Simulation summary

Formula, Space group, Theory, Calculated energy gap [eV], measured
CaAl2S4, I422, evGW0@r2SCAN, 5.3, "CaAl2S4 (Fddd): band gap = 4.63 eV (single crystal, 300 K, optical energy gap)"